First-principles data

GGA-PBEsol gives Ca2CN2I2 (#12) an elastic Debye temperature of 178.6 K.
GGA-PBEsol predicts that FeB-type LaSi has an elastic Debye temperature of 312.4 K. When it is measured, the Debye temperature is 317 K (ceramic, calorimetric, heat capacity).
GGA-PBEsol gives K2TlAsI6 (#146) an elastic Debye temperature of 99.31 K.
rev-vdW-DF2 predicts that Rb3TlCl4 (#139) has an elastic Debye temperature of 157.9 K.
GGA-PBEsol gives SrCaHf2O6 (#26) an elastic Debye temperature of 501.2 K.
GGA-PBEsol predicts that HfNbNiSi3 (#38) has an elastic Debye temperature of 429.1 K.
GGA-PBEsol gives Ba2OBrI (C2/m) an elastic Debye temperature of 94.08 K.
HSE06 hybrid DFT gives WPd2Ag (#123) an elastic Debye temperature of 313.3 K.
GGA-PBEsol predicts that Rb3GaP2O8 (#12) has an elastic Debye temperature of 387.3 K.
HSE06 hybrid DFT predicts that InPbSb2 (#166) has an elastic Debye temperature of 176.8 K.
DFT-LDA predicts that K2PbSnAs2 (#156) has an elastic Debye temperature of 201.3 K.
GGA-PBEsol predicts that Mg3ZnSe4 (R-3m) has an elastic Debye temperature of 358.3 K.
r2SCAN meta-GGA predicts that InNbO4 (#12) has an elastic Debye temperature of 410.8 K.
HSE06 hybrid DFT predicts that ZrPt2Ni (P4/mmm) has an elastic Debye temperature of 366.2 K.
GGA-PBEsol predicts that HfNb2TaC4 (P2/m) has an elastic Debye temperature of 651.8 K.
GGA-PBEsol predicts that Mg3SSe2 (#71) has an elastic Debye temperature of 435.6 K.
GGA-PBEsol gives Ca2MgS3 (#164) an elastic Debye temperature of 478.0 K.
GGA-PBEsol predicts that PdNiCuSn (#119) has an elastic Debye temperature of 302.7 K.
GGA-PBEsol gives HfV3C4 (#25) an elastic Debye temperature of 450.4 K.
rigid-ion Morse (force field) gives Ba3MgO4 (#221) an elastic Debye temperature of 303.8 K.
GGA-PBEsol gives IrPtGeSi (Pmn21) an elastic Debye temperature of 353.4 K.
GGA-PBEsol gives LaYAgMg (P4mm) an elastic Debye temperature of 224.2 K.
HSEsol predicts that Li4RaSb2 (#166) has an elastic Debye temperature of 255.4 K.
GGA-PBEsol gives Ca2AuAg (#123) an elastic Debye temperature of 205.9 K.
GGA-PBEsol gives ZnPtNi2N (#123) an elastic Debye temperature of 355.1 K.
GGA-PBEsol gives Cd2BiSbO6 (R-3) an elastic Debye temperature of 389.3 K.
GGA-PBEsol predicts that MnCoSi4 (#123) has an elastic Debye temperature of 648.4 K.
GGA-PBEsol gives LaReSi2 (#63) an elastic Debye temperature of 332.5 K.
GGA-PBEsol gives V5Mo3 (Cmmm) an elastic Debye temperature of 401.2 K.
GGA-PBEsol predicts that Al4NP2As (#115) has an elastic Debye temperature of 511.4 K.
GGA-PBEsol predicts that Zr2TaN3 (#71) has an elastic Debye temperature of 595.1 K.
SevenNet-0 (machine-learned potential) predicts that ScAsO4 (#60) has an elastic Debye temperature of 410.1 K.